| Crystal | Space group | Theory | Result | experiment |
|---|---|---|---|---|
| monazite-type strontium selenate | - | BLYP | unit cell dimension a 7.067 angstrom; b 7.551 angstrom; cell length c 8.851 angstrom; angle between the a and c axes 126.58 ° | b = 7.34 Å (single crystal, single-crystal X-ray diffraction, on the paper's own axes) |
| lanthanum oxide bromide | P4/nmm | revPBE+D3 | unit cell dimension a 4.138 angstrom; cell length c 7.346 angstrom | a = 4.145, c = 7.359 Å (PbFCl type) |